N2 V1 W1 (space group Imm2) (+1.6% uniaxial strain along [001]) was studied in PBE, where its maximum first-shell bond length around vanadium equals 2.144 angstrom and its avg. transverse strain εT equals -0.299 %.

TiNbS3Se (space group P3m1) was studied in LDA, where its mean atomic volume equals 19 Å³/atom.

As1 Br1 Ca1 Ti1 (space group Pmm2) was studied in PBEsol, where its ΔEf equals -0.8 eV atom⁻¹.

B2 CuZr (+0.5% uniaxial strain along [110]) was studied in PBEsol, where its density of states within about 0.2 eV of the Fermi energy equals 1.365 states/eV per atom, its mean Fermi speed equals 2.966 10⁵ m/s, its strain energy Es equals 0.089 meV atom⁻¹ and its σ (uniaxial, tension positive) equals 0.336 GPa.

HfZrS3O (space group Immm) (Imm2 order with 57% unlike pairs) was studied in PW91, where its reciprocal of the direction-averaged inverse hole effective mass equals 0.362 m_e.

Sb2 Se3 (space group C2/m) was studied in PBE+D3(BJ), where its mean atomic volume equals 26 Å³/atom. In the lab, Sb2 Se3 (Pnma) shows a volume of 26.92 Å³/atom (diffraction).

Within r2SCAN, Ag1 Ca1 Ge1 (space group P6̄2m) (+0.5% biaxial strain in the (0001) plane) is found to have a mean atomic volume of 22 Å³/atom.

Within vdW-DF-cx, CoMnSb (space group I-4m2) (remark: not the ground state; doubtful: it includes the strain energy of another functional's geometry) is found to have a ΔEf of 0.1 eV atom⁻¹.